Calculated properties

With optB86b-vdW, we obtain for BiGaGe2Te5 (space group P3m1) (P3m1 order with 30% unlike pairs) a calculated band gap of 0.00 eV.
Calculations on C15 LaMg2 with PBEsol yield a density of states within about 0.2 eV of the Fermi level of 0.913 states/eV per atom.
With MACE-MPA-0 (machine-learned potential), we obtain for BrFeNiP (space group P3m1) an elastic constant C11 of 109.9 GPa, an elastic constant C12 of 54.64 GPa, an elastic constant C13 of 13.25 GPa, an elastic constant C33 of 67.97 GPa and an elastic constant C44 of -28.26 GPa.
With MACE-MPA-0 (machine-learned potential), we obtain for B4Fe3Ni (space group Cm) (-0.5% uniaxial strain along [100]) an energy relative to the unstrained cell of 0.131 meV/atom and a uniaxial stress, positive in tension of -1.067 GPa.
Calculations on CN3Ti4 (space group Cmmm) with GFN1-xTB (tight binding) yield a volume of 9.4 Å³ per atom.
Calculations on rock-salt BrLi (at 6 GPa) with PBE+D4 yield a volume of 17.2 Å³ per atom. Experimentally, BrLi (Fm-3m) at ambient pressure has a volume of 20.81 Å³/atom (diffraction).
Calculations on O2Ti (space group Pnma) with PBEsol yield a bulk modulus of 72 GPa. Measurements on O2Ti (phase not stated) find a bulk modulus of 208 GPa.
With PBEsol, we obtain for CoFeMn2Ti2V2 (space group P4mm) (+1% uniaxial strain along [001]) a lattice constant a of 4.061 Å, a lattice constant c of 5.826 Å, a density of 7.297 g/cm³, a mean distance to the nearest neighbour of 2.474 Å, a shortest distance from Co to its first shell of neighbours of 2.497 Å and a longest distance from Co to its first shell of neighbours of 3.027 Å.
With HSE06, we obtain for a 2D sheet of GaGe2S5Sb (on the lattice of ScGe2SbS5) (remark: doubtful) an ionization potential of 5.48 eV.
With SevenNet-l3i5+D3(BJ) (machine-learned potential), we obtain for a sheet of ZrSSe a lowest optical phonon at the zone centre (negative if imaginary) of 123.5 cm⁻¹.
With PET-OMat-S (machine-learned potential), we obtain for Al3As3InP (space group Pm) a volume of 24.2 Å³ per atom.
With rigid-ion Morse (force field), we obtain for MgZn2O3 (space group Cm) (Cm order with 44% unlike pairs) a volume of 11.8 Å³ per atom.
Calculations on Ba2ZrTiO6 (space group P4/mmm) with PBEsol yield a density of 6.223 g/cm³, a mean distance to the nearest neighbour of 2.168 Å, a lattice constant a of 4.094 Å, a lattice constant c of 8.117 Å and a mean distance from the Ba site to its 12 nearest neighbours of 2.887 Å.
Calculations on BiCuNi3Sn2 (space group Cm) (+2% uniaxial strain along [001], other dimensions held) with PBEsol yield a mean distance to the nearest neighbour of 2.540 Å, a shortest distance from Bi to its first shell of neighbours of 2.577 Å and a longest distance from Bi to its first shell of neighbours of 2.840 Å.
Calculations on Pb3Ti2SnO9 (space group P4mm) with r2SCAN+rVV10 (remark: doubtful: it includes the strain energy of another functional's geometry) yield an energy of formation of -2.31 eV per atom.
With mBJ, we obtain for Ge4HfO16Si2Sn (space group C2/m) a mean electron mass of 0.38 electron masses.
Calculations on Co3PdPt3 (space group R3) with EAM (force field) yield a volume of 13.2 Å³ per atom.
Calculations on CCdGeO (space group R3m) with PBE (remark: doubtful: it includes the strain energy of another functional's geometry) yield an energy of formation of 0.40 eV per atom.
Calculations on In3O6Sc (space group R3) with SevenNet-0 (machine-learned potential) yield a volume of 13.0 Å³ per atom.
Calculations on Al2As3Ga (space group P3m1) (-1.6% uniaxial strain along [1-100]) with PET-OMAD-S+D3(BJ) (machine-learned potential) yield an energy relative to the unstrained cell of 1.779 meV/atom and a uniaxial stress, positive in tension of -1.574 GPa.
With HSE06, we obtain for HfO8TiZr2 (space group C222) (+3% shear strain between [010] and [100]) a calculated band gap of 4.63 eV.
With PBE, we obtain for CuOSSb (space group R3m) a volume of 17.7 Å³ per atom.
Calculations on HfO8Ti2Zr (space group C2/m) (-0.75% uniaxial strain along [001]) with PBE yield a volume of 11.7 Å³ per atom.
With SevenNet-0 (machine-learned potential), we obtain for Al3C3La (space group P63/mmc) (-2.4% biaxial strain in the (0001) plane) an energy relative to the unstrained cell of 14.49 meV/atom and a mean in-plane stress, positive in tension of -7.537 GPa.